At the r2SCAN level, RbKVO<sub>3</sub> (rubidium potassium vanadium oxide) [Cmcm] shows a net moment of 0.17 μB per atom.
At the PBE+U level, SrLu<sub>2</sub>Mn<sub>2</sub>O<sub>7</sub> (strontium lutetium manganese oxide) [C2/m] shows a net moment of 0.67 μB per atom.
At the r2SCAN level, Cu3Au-type VPt<sub>3</sub> shows a net moment of 0.35 μB per atom. In the lab, it shows a saturation moment per atom of 0.025 μB (4.2 K, high-field magnetization to 150 kOe).
According to HSEsol, WVS₃Te [P3m1, trigonal] has a net moment of 0.17 μB per atom.
At the PBEsol level, Zr2VN3 [C2/m] (+1% biaxial strain in the (001) plane) shows a net moment of 0.00 μB per atom.
According to PBEsol, FeCoB [Fmmm] (+0.8% biaxial strain in the (100) plane) has a net moment of 0.92 μB per atom.
According to r2SCAN, awaruite (FeNi<sub>3</sub>) has a net moment of 1.33 μB per atom. Experiment gives FeNi3 (Pm-3m) a saturation moment per atom of 1.183 μB (magnetic induction).
At the LDA level, ScMn<sub>2</sub>AlAs (scandium manganese aluminum arsenide) [I4mm] (FM) shows a net moment of 0.72 μB per atom.
According to PBEsol0, Li2MoF6 [P42/mnm] has a net moment of 0.22 μB per atom.
According to PBE, LuCo3P2 [P6/mmm] has a net moment of 0.05 μB per atom.
At the r2SCAN level, Li<sub>3</sub>CrS<sub>4</sub> (lithium chromium sulfide) [P-43m] shows a net moment of 0.12 μB per atom.
According to PBE, MnZn<sub>2</sub>Te<sub>3</sub> (manganese zinc telluride) [Cm] ([100] axis strained uniaxially by +1.6%) has a net moment of 0.00 μB per atom.